HgCdSeTe (I-4m2); Stillinger-Weber (force field); isotropic aggregate V_S: 1.689 km/s; Debye temperature from elastic constants: 179.5 K
S1 Ti1 (F-43m, No. 216); r2SCAN; magnetization M: 0.59 μ_B/atom
S1 Se1 Ti1, two-dimensional crystal; PBE (remark: doubtful); work function: 5.51 eV
cubic perovskite CsCdF3 (Pm-3m); PBEsol; ρ: 5.616 g cm⁻³; average nearest-neighbor distance: 2.421 angstrom; lattice parameter along the a axis: 4.471 angstrom; mean Cs-site bond distance (CN = 12): 3.162 angstrom [expt.: density = 5.639 g/cm³ (perovskite (cubic), 298 K, X-ray), a = 4.467 Å (cubic perovskite, 300 K, synchrotron powder x-ray diffraction)]
Al1 Nb6 Sb1 (Pm-3, No. 200), +1% [111] uniaxial strain; PBE; density of states within about 0.2 eV of the Fermi energy: 1.378 states/eV per atom; strain energy: 0.428 meV/atom; σ (uniaxial, tension positive): 1.047 GPa
tetragonal TlInTe2 (I4/mcm, No. 140), strained +1.5% in shear between [100] and [001]; PBE; hole effective mass m_h* harmonically averaged over directions: 0.438 mₑ; strain energy: 0.255 meV/atom; shear stress σ_s: 0.160 GPa
Al1 As1 Br1 Cu1 (I212121, No. 24); LDA; calculated lowest direct band-gap energy E_dir: 1.051 eV
hcp Hf (P63/mmc, No. 194); PBE; density of states within about 0.2 eV of the Fermi energy: 0.794 states/eV per atom; mean magnitude of the group velocity on the Fermi surface: 3.986 10⁵ m/s; intraband plasma frequency ω_p (isotropic average): 4.164 eV; bare in-plane plasma frequency ω_p,ab: 4.091 eV; intraband plasma energy for polarisation parallel to the c axis: 4.307 eV; orientation-averaged ρλ product: 13.83 10⁻¹⁶ Ω m²
HfWN2 (P-3m1); AM05 (remark: doubtful: it includes the strain energy of another functional's geometry); E_f: -0.88 eV/atom
wurtzite CdSe, strained +2.25% in shear between [11-20] and [1-100]; LDA; average nearest-neighbor distance: 2.594 angstrom; shortest Cd–neighbor distance in the first coordination shell: 2.594 angstrom; maximum distance from Cd to its first-shell neighbors: 2.601 angstrom
Mn1 Ni1 Pt1 (P3m1, No. 156); PBEsol (remark: not the ground state); atomic volume: 13.1 Å^3/atom
NaCl-type GdBi, (111) in-plane biaxial strain of +0.8%; r2SCAN+D4 (remark: doubtful); density of states within about 0.2 eV of the Fermi energy: 0.095 states/eV per atom; near-E_F spin polarization: 51.46 %
Hf1 N8 Si5 (R-3m, No. 166); MACE-MPA-0 (machine-learned potential) (remark: without LO-TO splitting); ω_max(Γ): 930 1/cm
Li1 Mg6 Mn1 O8 (P4/mmm, No. 123), (100) in-plane biaxial strain of -1%; PBEsol (remark: doubtful: the average over energy may be far from the value at the Fermi level itself, and can even change the other way); near-E_F spin polarization: 41.38 %
B2 WMo; PBE; atomic volume: 15.9 Å^3/atom
Cs1 In1 Pd1 (F-43m, No. 216), at p = 1.5 GPa; MS2; atomic volume: 31.4 Å^3/atom
Pd2InSb (Pmn21); r2SCAN; atomic volume: 19.6 Å^3/atom
Mo1 Se2 Te2 W1 (P3m1, No. 156); r2SCAN; calculated lowest direct band-gap energy E_dir: 0.637 eV
Cl10 Sc7 (C2/m, No. 12), (001) in-plane biaxial strain of -0.5%; PBEsol; lattice parameter along the a axis: 18.69 angstrom; lattice parameter b: 3.481 angstrom; c lattice constant: 12.25 angstrom; ρ: 2.791 g cm⁻³; average nearest-neighbor distance: 2.502 angstrom; shortest Sc–neighbor distance in the first coordination shell: 2.421 angstrom [expt.: Cl10 Sc7 (C2/m): a = 18.62, b = 3.537, c = 12.25 Å (single crystal, single-crystal X-ray diffraction, on the paper's own axes)]
Al4 S1 Se2 Te1, two-dimensional crystal; PBEsol+D3; hole effective mass m_h* harmonically averaged over directions: 0.231 mₑ
As1 In4 N3 (P-43m, No. 215), +1.5% [111] uniaxial strain; SCAN; strain energy: 1.122 meV/atom; σ (uniaxial, tension positive): 1.790 GPa
Hf2 Ta1 Y1 (Pmm2, No. 25), (001) in-plane biaxial strain of -0.8%; PET-OMat-S (machine-learned potential); strain energy: 1.093 meV/atom; mean in-plane normal stress in the tension-positive convention: -0.980 GPa
Ge1 O4 Sn1 (P21/c, No. 14), (001) in-plane biaxial strain of +1%; PBE; lattice parameter along the a axis: 5.596 angstrom; lattice parameter b: 4.740 angstrom; c lattice constant: 5.538 angstrom; ρ: 6.268 g cm⁻³; average nearest-neighbor distance: 1.937 angstrom; shortest Sn–neighbor distance in the first coordination shell: 2.057 angstrom
SC16 GaAs (Pa-3, No. 205), at p = 1 GPa; Tersoff (force field); softest optical mode frequency at q = 0 (negative if unstable): 46.97 1/cm